DFT results

At the r²SCAN+rVV10 level, FePS<sub>3</sub> (iron thiophosphate) (P-1, no. 2) shows a largest sphere-integrated spin magnetic moment of 3.43 μ_B. Measurements on FePS3 (monoclinic layered, C2/m) find an ordered moment of 4.52 μB (single crystal, for Fe, 2 K, single-crystal neutron diffraction).

According to r²SCAN shifted to the HSE06 gap, AgTiO(PO<sub>4</sub>) (silver titanyl phosphate) (C2/c, no. 15) has a static index of refraction (electronic only) of 2.06, an optical permittivity ε<sub>opt</sub> of 4.25, a refractive index n (λ = 589 nm) of 2.15, a birefringence in the long-wavelength limit of 0.280, a 589 nm birefringence of 0.348 and an Abbe number V<sub>d</sub> of 13.

According to DFT (r2SCAN), Ta<sub>5</sub>Mo<sub>4</sub>Au (P4/mmm, no. 123) has a ⟨q<sub>Bader</sub>⟩(Ta) of 0.71 e, a ⟨q<sub>Bader</sub>⟩(Mo) of -0.56 e and a ⟨q<sub>Bader</sub>⟩(Au) of -1.33 e.

At the DFT (r2SCAN) level, Hf<sub>6</sub>PtIn<sub>2</sub> (P-62m, no. 189) shows an avg. Im ε<sub>inter</sub> for λ from 800 to 2500 nm of 25.

At the DFT (r2SCAN) level, LaRh<sub>2</sub>Bi<sub>3</sub> (Pmc2<sub>1</sub>, no. 26) shows a σ<sub>abs</sub>/V for a small spherical nanoparticle in water at λ = 400–700 nm of 14 μm²/μm³ and a σ<sub>abs</sub>/V for a small spherical nanoparticle in water at λ = 700–1350 nm of 5.1 μm²/μm³.

At the DFT (r2SCAN) level, CaAg<sub>4</sub>Al<sub>8</sub> (I4/mmm, no. 139) shows an E<sub>f</sub> of -0.1 eV atom⁻¹.

At the DFT (r2SCAN) level, LaCuGe (P63/mmc) shows a reflectance at 450 nm of 40 %, a reflectance at 550 nm of 41 %, a reflectance at 633 nm of 45 % and a reflectance at 650 nm of 46 %.

At the DFT (r2SCAN) level, Zr<sub>2</sub>TaPd<sub>9</sub> (P4/mmm, no. 123) shows a cell volume per atom of 16 Å3/atom.

According to r²SCAN+rVV10, K2CuInCl6 (Fm-3m) has a VB1–VB2 splitting of 0.00 eV.

At the DFT (r2SCAN) level, YbMn<sub>2</sub>Ge<sub>2</sub> (I4/mmm, no. 139) shows a shear modulus G of 48.7 GPa, a Young modulus of 119 GPa, a lateral contraction ratio ν of 0.22, a density of 7.81 g cm⁻³, a bulk modulus of 70.6 GPa and a universal anisotropy of 0.12.

According to r²SCAN+rVV10, Tl3GdBr6 (No. 14) has a saturation magnetisation μ_0M_s of 0.23 T.

According to r²SCAN+rVV10, CsHoZnSe<sub>3</sub> (Cmcm, no. 63) has a VB1–VB2 splitting of 0.08 eV.

According to DFT (r2SCAN), C<sub>12</sub>H<sub>8</sub>Ca<sub>2</sub>O<sub>6</sub> (P2<sub>1</sub>/c, no. 14) has a r2SCAN gap without SOC of 2.82 eV.

At the r²SCAN+rVV10 level, Cs<sub>4</sub>Ca<sub>3</sub>PuCl<sub>12</sub> (Im-3m, no. 229) shows a total magnetic moment per atom of 0.3 μB per atom.

According to r²SCAN+U shifted to the HSE06 gap, AgVF<sub>5</sub> (C2/c, no. 15) has a static index of refraction (electronic only) of 1.74, an optical permittivity ε<sub>opt</sub> of 3.02, a refractive index n (λ = 589 nm) of 1.85, a birefringence in the long-wavelength limit of 0.323, a 589 nm birefringence of 0.497 and a photon energy at which the direct absorption coefficient reaches 1 μm⁻¹ of 2.41 eV.

At the DFT (r2SCAN) level, CaY<sub>3</sub>Ir (P2<sub>1</sub>/m, no. 11) shows a total magnetic moment per atom of 0.1 μB per atom.

According to DFT (r2SCAN), Sr3Ni4Cu2P6 (Immm) has a principal EFG component V<sub>zz</sub> at the Ni site of 0.83 ×10²¹ V/m², a (V<sub>xx</sub> − V<sub>yy</sub>)/V<sub>zz</sub> at the Ni site of 0.57, an absolute value of the nuclear quadrupole coupling constant of nickel of 3.25 MHz, a maximum nickel nuclear quadrupole resonance (NQR) frequency of 1.71 MHz, a principal EFG component V<sub>zz</sub> at the Cu site of 2.19 ×10²¹ V/m² and a (V<sub>xx</sub> − V<sub>yy</sub>)/V<sub>zz</sub> at the Cu site of 0.80.

According to DFT (r2SCAN), Sc<sub>4</sub>Hf<sub>3</sub>ZrN<sub>8</sub> (R-3m, no. 166) has a PDOS(E<sub>F</sub>) of scandium 3d orbitals per eV per atom of Sc of 0.31, a PDOS(E<sub>F</sub>) of hafnium 5d orbitals per eV per atom of Hf of 0.37, a PDOS(E<sub>F</sub>) of zirconium 4d orbitals per eV per atom of Zr of 0.50 and a PDOS(E<sub>F</sub>) of nitrogen 2p orbitals per eV per atom of N of 0.081.

At the DFT (r2SCAN) level, brannerite-type magnesium metavanadate (C2/m, no. 12) shows a m<sub>e</sub>* along b of 1.8 m_e, a m<sub>e</sub>* at 6° from the (100) plane normal of 4.9 m_e and a m<sub>e</sub>* at 6° from c of 17 m_e.

At the r²SCAN+rVV10 level, BaCa<sub>2</sub>S<sub>3</sub> (P-3m1, no. 164) shows a bulk-to-shear modulus ratio of 1.58, a longitudinal sound velocity of 5.55 km s⁻¹, a transverse acoustic velocity of 3.25 km s⁻¹, a mean sound velocity v<sub>m</sub> of 3.60 km s⁻¹, a Debye temperature of 363 K and an amorphous limit of the lattice thermal conductivity of 0.77 W/(m·K).

According to hybrid DFT (HSE06), Cs2PtI2Br4 (I4/mmm) has a theoretical minimum direct band gap of 1.59 eV, a theoretical band gap in the presence of spin-orbit coupling of 1.24 eV and a theoretical minimum direct band gap with spin-orbit coupling of 1.59 eV.

According to DFT (r2SCAN), AgAuZn<sub>14</sub> (Amm2, no. 38) has a plasma energy of 7.05 eV, an RMS Fermi velocity of 11.5 ×10⁵ m/s, a bulk resistivity × electron mean free path of 12.3 ×10⁻¹⁶ Ω m², a plasma frequency along the direction where it is lowest of 6.91 eV, a largest intraband plasma frequency of 7.26 eV and a best-axis ρλ of 11.6 ×10⁻¹⁶ Ω m².

According to DFT (r2SCAN), RbAg<sub>2</sub>PS<sub>4</sub> (I-42m, no. 121) has a hole eff. mass (ab plane) of 0.67 m_e and a hole effective mass along the c axis of 0.65 m_e.

At the r²SCAN+U+rVV10 level, RbIn2CrBr6 (P21/c) shows an E<sub>f</sub> of -1.1 eV atom⁻¹.

At the DFT (r2SCAN) level, PrMgSn (Pnma, no. 62) shows an average QTAIM atomic volume of Pr of 25.6 Å³, an average QTAIM atomic volume of Mg of 8.8 Å³ and an average QTAIM atomic volume of Sn of 48.0 Å³.

At the r²SCAN+rVV10 level, C<sub>18</sub>H<sub>10</sub>CuN<sub>4</sub>O<sub>4</sub> (P-1, no. 2) shows an elastic tensor component C<sub>24</sub> of -0.5 GPa, an elastic tensor component C<sub>25</sub> of -1.1 GPa, an elastic tensor component C<sub>26</sub> of 3.2 GPa, an elastic tensor component C<sub>34</sub> of 9.0 GPa, an elastic tensor component C<sub>35</sub> of -0.3 GPa and an elastic tensor component C<sub>36</sub> of -3.4 GPa.

According to DFT (r2SCAN), Au<sub>4</sub>GaSn (Cmc2<sub>1</sub>, no. 36) has a cell volume per atom of 19 Å3/atom.

According to DFT (r2SCAN), Ba<sub>3</sub>Dy<sub>2</sub>O<sub>5</sub>Cl<sub>2</sub> (I4/mmm, no. 139) has a hole eff. mass (ab plane) of 0.90 m_e.

At the DFT (r2SCAN) level, Ba6PtAg (P-31c) shows a total DOS at the Fermi energy calculated with SOC of 0.67 per eV per atom.

At the r²SCAN+rVV10 shifted to the HSE06 gap level, CsUOSe<sub>2</sub> (P2<sub>1</sub>/m, no. 11) shows a static index of refraction (electronic only) of 2.12, an optical permittivity ε<sub>opt</sub> of 4.51, a refractive index n (λ = 589 nm) of 2.23, a birefringence in the long-wavelength limit of 0.275, a 589 nm birefringence of 0.359 and a photon energy at which the direct absorption coefficient reaches 1 μm⁻¹ of 2.79 eV.

At the r²SCAN+rVV10 level, the Mössbauer signal from 155Gd nuclei in CsGdMnTe<sub>3</sub> (Cmcm, no. 63) shows a gadolinium isomer shift δ<sub>IS</sub> (rel. to source in SmPd<sub>3</sub> matrix) of 0.54 mm/s, an electric quadrupole interaction parameter eQV_zz for gadolinium of 2.14 mm/s, a principal EFG component V<sub>zz</sub> at the Gd site of 4.85 ×10²¹ V/m² and a (V<sub>xx</sub> − V<sub>yy</sub>)/V<sub>zz</sub> at the Gd site of 0.06.

According to DFT (r2SCAN), Pd<sub>3</sub>BiSe (Imma, no. 74) has an E<sub>f</sub> of -0.2 eV atom⁻¹.